Computed values

## BaSe in Fm-3m, no. 225, cell parameters taken from BaTe
PBE results
⟨dNN⟩: 3.544 Å
average distance from the Se site to its 6 nearest neighbors: 3.544 Å

## Si in Pm-3m, no. 221, pressure: 10 GPa
PET-OMAD-S (machine-learned potential) results
Hill shear modulus: 41.68 GPa
VRH-averaged elastic modulus E: 114.1 GPa
second-order elastic constant C11: 339.0 GPa
second-order elastic constant C12: 48.46 GPa
second-order elastic constant C44: 11.56 GPa
observed: Si (Fd-3m) at ambient pressure: shear modulus = 63.7 GPa (300 K), Young's modulus = 163 GPa (single crystal, listed for {111} crack plane)

## Hg2BiBr in R-3m, no. 166
PBE results
E_form: -0.1 eV atom⁻¹

## ordered Cd0.5Zn0.5Se in R3m, no. 160, +1% (0001) biaxial strain
PBEsol results
cell volume per atom: 26 Å³ per atom

## TmMnSi3 in Cmmm
PBE results
a: 3.887 Å
lattice parameter b: 21.89 Å
lattice parameter c: 3.929 Å

## spinel NiCr2O4 in Fd-3m, no. 227, uniaxially strained by -2.25% along [001]
BLYP results
density of states N(E) averaged over approximately EF ± 0.4 eV: 0.476 states/eV per atom
spin polarization near EF: 98.21 %
highest spin moment of any atom: 2.629 μ_B
observed: unstrained NiCr2O4 (Fddd): ordered moment = 1.83 μB (for Ni, 2 K, neutron powder diffraction)

## epsilon-CoSi, applied [001]–[110] shear of +4.5%
PBE results
⟨dNN⟩: 2.309 Å
minimum first-shell distance around Co: 2.278 Å
first-shell Co bond distance (max.): 2.797 Å

## KAuSeO6 in P312, no. 149, pressure: 12 GPa
PBE results
remark: without LO-TO splitting
ω_max(Γ): 704 1/cm

## ordered Ge0.25Si0.75 in Fmm2, no. 42, -1.5% [001] uniaxial strain, lateral dimensions fixed
PBEsol results
remark: without LO-TO splitting
ω_max(Γ): 508 1/cm
observed: Ge0.25Si0.75 (diamond-type random alloy, Fd-3m): highest zone-centre phonon = 502 cm⁻¹ (film, 300 K, Raman scattering)

## Sn5MgO6 in P4mm, no. 99, +0.8% (001) biaxial strain
PET-OMat-S+D3(BJ) (machine-learned potential) results
E(ε) − E(0): 1.083 meV/atom
mean biaxial stress (tension positive): 1.260 GPa

## In5ScN6 in P31m, no. 157, cell parameters taken from In5AlN6
PET-OMat-S (machine-learned potential) results
compression modulus: 152 GPa

## ordered Hg0.5Zn0.5S in Cm, no. 8, ε_biax = +1.6% in the (001) plane, all other strains zero
PET-MAD-S 1.6+D3(BJ) (machine-learned potential) results
E(ε) − E(0): 5.096 meV/atom
mean biaxial stress (tension positive): 2.196 GPa